Simulation summary

Crystal; Symmetry; Case; Functional; Remark; Result; measured
Ca2TiSnO6; I4/m; -; PBEsol; -; mean electron mass 0.71 electron masses; -
gold indium chloride (AuInCl4); C2/m; -; HSE06@PBE; -; calculated smallest direct gap 2.000 eV; -
hafnium tungsten titanium oxide (Hf2WTiO8); Pm; -1.6% biaxial strain parallel to (001); PBEsol; -; calculated band gap 0.00 eV; -
hexagonal GaTe; P63/mmc; -; PET-OMat-S (machine-learned potential); doubtful: it includes the strain energy of another functional's geometry; energy of formation -0.35 eV per atom; GaTe (C2/m): formation enthalpy = -78 kJ/mol (298 K, calorimetry)
Ni2Pt2GeSi3; Pm; external pressure of 2.5 GPa; PBE; -; volume 14.1 Å³ per atom; -
Ru4SiPb; P-6m2; -; r2SCAN; -; "density of states within about 0.2 eV of the Fermi level 1.069 states/eV per atom; spin polarisation near the Fermi level -41.80 %; largest spin moment on one atom 1.237 μB"; -
gallium aluminum phosphide (GaAlP2); P3m1; -; PBEsol; -; energy of formation -0.48 eV per atom; -
niobium rhenium silicide (NbReSi); P-62m; -; LDA; -; density of states within about 0.2 eV of the Fermi level 0.698 states/eV per atom; -
WAsBr; P-6m2; external pressure of 6 GPa; LAK; -; density of states within about 0.2 eV of the Fermi level 0.636 states/eV per atom; -
Ge3Si2; R3m; +3% (100) biaxial strain, out-of-plane dimension fixed; PBEsol; doubtful; energy relative to the unstrained cell 22.57 meV/atom; -
potassium sodium chloride (K2NaCl3); P-3m1; -2.4% biaxial strain parallel to (0001); GW (G0W0 from PBE); -; calculated band gap 7.93 eV; -
tungsten ditelluride; -; two-dimensional structure; revPBE; without LO-TO splitting; top optical phonon 238 cm⁻¹; -
lanthanum aluminum oxide (La3AlO6); Cm; -; MACE-MPA-0 (machine-learned potential); -; energy of formation -3.41 eV per atom; -
wurtzite-stannite CZTS; -; -; PBE+D3; -; volume 19.8 Å³ per atom; Cu2ZnSnS4 (I-4): volume = 20.02 Å³/atom (293 K, diffraction)
Fe3TeO6; R3; -0.75% uniaxial strain along [0001]; PBE; -; "density of states within about 0.2 eV of the Fermi level 0.719 states/eV per atom; spin polarisation near the Fermi level -34.83 %; largest spin moment on one atom 3.657 μB; energy relative to the unstrained cell 0.126 meV/atom; uniaxial stress, positive in tension -0.720 GPa"; -
SiGe; Ama2; -1.6% [100] uniaxial strain; Tersoff (force field); -; "energy relative to the unstrained cell 2.459 meV/atom; uniaxial stress, positive in tension -2.285 GPa"; -
TaSiC2; R3m; -1.6% [1-100] uniaxial strain; rVV10; -; calculated band gap 0.00 eV; -
intermetallic HfZrAl6; I4mm; -; RPBE; -; calculated band gap 0.00 eV; -
Hf4C3N; R-3m; -; PBEsol; -; density of states within about 0.2 eV of the Fermi level 0.152 states/eV per atom; -
Na2YTe2F; Cmmm; -; WC; -; calculated band gap 0.81 eV; -
CdZn3Se3Te; Cm; -1.2% uniaxial strain along [010]; PBE; -; volume 26.7 Å³ per atom; -
LiCu4PBi2; P4/mmm; -; PET-MAD-S 1.6 (machine-learned potential); -; energy of formation 0.02 eV per atom; -
Fe2GeSi; P-6m2; +2% biaxial strain parallel to (0001); PBE; -; "density of states within about 0.4 eV of the Fermi level 0.840 states/eV per atom; spin polarisation near the Fermi level -58.20 %; largest spin moment on one atom 1.166 μB"; -
hafnium titanium iridium silicide (HfTiIr2Si4); Pm; +1% biaxial strain parallel to (001); PBEsol; -; "density of states within about 0.2 eV of the Fermi level 0.551 states/eV per atom; energy relative to the unstrained cell 2.260 meV/atom; mean in-plane stress, positive in tension 2.495 GPa"; -